First-principles data

## AsSeI (space group P21/c, no. 14), on the r2SCAN+rVV10 structure
G0W0@r2SCAN results
calculated minimum direct band gap: 2.30 eV

## celestine (SrSO4) (space group Pnma)
vdW-DF-cx results
calculated E_g: 6.20 eV

## NaGe3P3 (space group Pmc21)
revPBE+D3 results
length of lattice vector a: 3.605 Å
b-axis length: 8.099 Å
lattice constant c: 10.144 Å
measured: a = 3.628, b = 8.407, c = 10.332 Å (93 K, diffraction, on the paper's own axes)

## EuOs4Sb12 (europium osmium antimonide) (space group Im-3, no. 204)
LDA results
cell volume per atom: 23.3 Å^3/atom

## B6P (space group R-3m), on the r2SCAN structure
G0W0@PBE results
calculated minimum direct band gap: 3.50 eV

## ferrous metasilicate (space group Pbca, no. 61)
HSEsol results
calculated E_g: 3.07 eV

## CoP2 (space group P21/c)
GGA-PBEsol results
length of lattice vector a: 5.475 Å
b-axis length: 5.484 Å
lattice constant c: 5.555 Å
β: 114.55 deg
measured: a = 5.55, b = 5.54, c = 5.61 Å (powder, on the paper's own axes)

## farringtonite tribasic magnesium phosphate (space group P21/c, no. 14)
r²SCAN results
cohesive energy: 5.51 eV atom⁻¹

## intermetallic HoAu3 (space group Pmmn, no. 59)
rVV10 results
cell volume per atom: 20.6 Å^3/atom
measured: volume = 19.13 Å³/atom (diffraction)

## Zr2InC MAX phase
vdW-DF3-opt2 results
ΔE_f: -0.78 eV atom⁻¹

## HgIn2Te4 (mercury indium telluride) (space group I-42m, no. 121)
GGA-PBE results
ΔE_f: -0.30 eV atom⁻¹

## tetragonal europium vanadate (space group I41/amd, no. 141)
PBE+D3 results
Eu spin moment: 5.99 μ_B

## cesium manganese tribromide (space group P63/mmc, no. 194)
GGA-PBE results
B_0: 11 GPa

## thallous chloride (space group Pm-3m, no. 221)
revPBE results
highest Γ-point phonon frequency including LO-TO splitting: 137 cm^-1
long-wavelength LO phonon frequency ω_LO: 137 cm^-1
measured: zone-centre LO phonon = 158 cm⁻¹ (infrared reflectivity oscillator fit)

## intermetallic LaIr3 (space group R-3m, no. 166)
revTPSS results
length of lattice vector a: 5.349 Å
lattice constant c: 26.362 Å
measured: a = 5.32, c = 26.34 Å (rhombohedral PuNi3 type, hexagonal setting, diffraction)

## α-scandium
B3LYP results
Θ_D: 400 K
measured: Debye temperature = 359 K (low temperature)

## hcp holmium
BEEF-vdW results
elastic stiffness coefficient c33: 90.5 GPa
elastic stiffness coefficient c44: 27.5 GPa
elastic stiffness coefficient c66: 27.9 GPa
measured: C33 = 79.6 GPa (hexagonal, single crystal, 298 K), C44 = 25.9 GPa (hexagonal, single crystal, 298 K)

## 1T-vanadium dichloride
HSE results
remark: in its own antiferromagnetic order
magnetic moment: 0.00 μB/atom

## orthorhombic caesium sulphate
AM05 results
remark: without LO-TO splitting
maximum zone-center phonon frequency (no LO-TO splitting): 1116 cm^-1

## europium difluoride (space group Fm-3m, no. 225)
GGA-PBE results
remark: the same as without the splitting, since it is a metal in PBE
highest Γ-point phonon frequency including LO-TO splitting: 266 cm^-1
measured: zone-centre LO phonon = 347 cm⁻¹ (fluorite, 298 K)

## rock-salt silver(I) chloride (space group Fm-3m, no. 225)
PBE+D3 results
high-frequency dielectric constant: 5.16
measured: electronic permittivity = 4.2 (rocksalt)

## thorium oxysulfide (space group P4/nmm, no. 129)
r2SCAN+rVV10 results
cell volume per atom: 17.7 Å^3/atom
measured: volume = 17.62 Å³/atom (100 K, diffraction)

## BGSe (space group Pc, no. 7)
vdW-DF-cx results
ΔE_f: -0.86 eV atom⁻¹

## brucite magnesium dihydroxide (space group P-3m1, no. 164)
r2SCAN+rVV10 results
cohesive energy: 4.35 eV atom⁻¹
measured: cohesive energy = 2005.9 kJ/mol (298 K)

## anti-CdI2-type tantalum hemicarbide
HSEsol results
length of lattice vector a: 3.089 Å
lattice constant c: 4.906 Å
measured: a = 3.104, c = 4.939 Å (anti-CdI2 type, neutron powder diffraction)

## alpha-PdSn2
OFR2 results
ΔE_f: -0.37 eV atom⁻¹
measured: formation enthalpy = -150 kJ/mol (at 300 K, by direct drop calorimetry)

## α-beryllium hydride
BEEF-vdW results
polycrystalline shear modulus G: 21.3 GPa
E_iso: 48.5 GPa
polycrystalline Poisson's ratio ν: 0.139
elastic stiffness coefficient c11: 41.6 GPa
elastic stiffness coefficient c12: 0.3 GPa
elastic stiffness coefficient c13: 0.7 GPa

## CuNb3O8 (space group P21/c)
r2SCANh results
cell volume per atom: 11.6 Å^3/atom
measured: volume = 11.67 Å³/atom (diffraction)

## neodymium scandate (space group Pnma, no. 62)
PBE+D3 results
high-frequency dielectric constant: 4.90

## cubic boron arsenide (space group F-43m, no. 216)
r2SCAN+D3 results
static ε_r: 9.3

## scheelite-type CaMoO4 (space group I41/a), on the r2SCAN structure
r2SCANh results
calculated minimum direct band gap: 4.65 eV
measured: band gap = 4.5 eV (tetragonal scheelite, single crystal, optical absorption)

## rock-salt vanadium mononitride
revPBE results
length of lattice vector a: 4.143 Å
measured: a = 4.14 Å (cF8)